At the r2SCAN+D4 level, In₃AlP₃As (space group P3m1) (-2.25% biaxial strain in the (0001) plane) shows a hole mass (harmonic mean over directions) of 0.231 m_e, an energy relative to the unstrained cell of 12.63 meV/atom and a mean in-plane stress, positive in tension of -3.672 GPa. According to r2SCAN, PbSrSn₂O₆ (space group P4/mmm) (at 6 GPa) has a lattice constant a of 4.029 Å, a lattice constant c of 8.060 Å, a density of 7.971 g/cm³, a mean distance to the nearest neighbour of 2.179 Å and a mean distance from the Sn site to its 6 nearest neighbours of 2.015 Å. According to HSE06, GeSc₄Se₇ (space group P3̄m1) (+2.25% uniaxial strain along [11-20]) has a calculated smallest direct gap of 1.847 eV. At the HSE06 level, VSn2O6 (space group P42/mnm) (on the lattice of MoSn2O6) shows a largest spin moment on one atom of 1.020 μB and a median energy of the optical transitions of 8.591 eV. At the SevenNet-0 (machine-learned potential) level, CoPd₅ (space group P6̄m2) (+0.8% biaxial strain in the (0001) plane) shows a volume of 15.0 Å³/atom. At the PBEsol level, TiTaPt₂AlCu₃ (space group Pmm2) shows a density of states within about 0.2 eV of the Fermi level of 0.613 states/eV per atom. According to PBEsol, Zr₃W (space group Immm) has a density of states within about 0.2 eV of the Fermi level of 1.170 states/eV per atom and a mean Fermi velocity of 3.734 10⁵ m/s. According to HSE06, HfZrVS₆ (space group P3m1) has a magnetic moment of 0.11 μB/atom. Measurements on unstrained TeO2 (Pbca) find an optical gap of 3.7 eV (optical absorption). According to HSE06+D3, β-tellurium(IV) oxide (-1.6% uniaxial strain along [001]) has a calculated smallest direct gap of 3.432 eV. At the r2SCAN level, BaAgNaSe₂ (space group Cmme) (on the lattice of BaAgCuSe2) shows a transverse speed of sound in a polycrystal of 1.929 km/s and an elastic Debye temperature of 221.9 K. According to PBEsol, Ni₃Cu₇ (space group C2/m) (+1% biaxial strain in the (010) plane) has a density of states within about 0.2 eV of the Fermi level of 0.618 states/eV per atom, an energy relative to the unstrained cell of 1.040 meV/atom and a mean in-plane stress, positive in tension of 1.571 GPa. As measured, unstrained YNbO4 (C2/c) has a band gap of 4.4 eV (transmittance). According to HSE06, monoclinic yttrium orthoniobate (+1.12% shear strain between [100] and [010]) has a calculated smallest direct gap of 5.452 eV, a hole mass (harmonic mean over directions) of 1.702 m_e, an energy relative to the unstrained cell of 0.293 meV/atom and a shear stress of 0.634 GPa. At the SevenNet-l3i5 (machine-learned potential) level, PbMnC₂O₆ (space group R3̄m) shows an elastic constant C11 of 138.7 GPa, an elastic constant C12 of 75.42 GPa, an elastic constant C13 of 44.34 GPa, an elastic constant C33 of 86.82 GPa and an elastic constant C44 of -4.59 GPa. According to MS2, hafnium monosulfide (space group I4₁md) has a calculated band gap of 0.16 eV. At the LDA level, ZrTa2SiC4 (space group P3m1) shows a density of states within about 0.2 eV of the Fermi level of 0.605 states/eV per atom. At the BEEF-vdW level, Fe₃Co₂ (space group C2/c) shows a density of states within about 0.2 eV of the Fermi level of 1.623 states/eV per atom. According to r2SCAN, In₃GaAs₂Sb₂ (space group Pmm2) (+3% biaxial strain in the (001) plane) has a longest distance from As to its first shell of neighbours of 2.693 Å and a strain normal to the (001) plane of -3.278 %. According to LDA (VWN), PdCuIn (space group P-6m2) has a density of states within about 0.4 eV of the Fermi level of 0.342 states/eV per atom. At the r2SCAN level, Fe₃Co₄Ga₂ (space group P3̄m1) (remark: doubtful: it includes the strain energy of another functional's geometry) shows a formation energy of -0.21 eV/atom. At the rVV10 level, C₁₈H₁₀Te₂ (space group P2₁/c) shows a bulk modulus of 13 GPa. According to PBEsol, Pd3NiAu2 (space group P4/mmm) (remark: doubtful) has an elastic constant C11 of 262.8 GPa. According to rev-vdW-DF2, Ge₃Bi₂Se₆ (space group R3m) (at 1 GPa) has a calculated band gap of 0.00 eV. At the PBEsol level, Ga₇As₃Sb₄ (space group R3) shows a formation energy of -0.19 eV/atom. At the r2SCAN+rVV10 level, VPdGa (space group P6₃/mmc) (remark: not the ground state; doubtful) shows a formation energy of -0.34 eV/atom. At the r2SCAN+D3(BJ) level, Ti₂Re₂S₇Se (space group P3m1) (at 2 GPa) shows a magnetic moment of 0.10 μB/atom. At the PBEsol level, Hf₃Co (space group Cmcm) shows a formation energy of -0.23 eV/atom. According to PBEsol, Ga₂AlNAs₂ (space group P3m1) has a density of states within about 0.4 eV of the Fermi level of 0.104 states/eV per atom. At the HSE06 level, CsRbOsO₄ (space group I4̄) shows a volume of 27.8 Å³/atom. At the HSE06 level, CoPd₃In₂ (space group Cm) shows a calculated band gap of 0.00 eV. According to PET-OMat-S (machine-learned potential), Cr4Cd2CAs (space group P-3m1) (remark: not the ground state; doubtful: it relaxed to a cell whose proportions differ from the given one's by over 8%) has a volume of 15.0 Å³/atom. As measured, ZnS (P63mc) has a band gap of 3.91 eV (2H, 2 K, gap at Gamma). According to HSE06, hexagonal zinc(II) sulfide has a calculated smallest direct gap of 3.349 eV and an energy relative to the P3m1 structure of 0.96 meV/atom. At the r2SCAN+rVV10 level, chromium selenide bromide (space group C2/m) shows a formation energy of -1.05 eV/atom.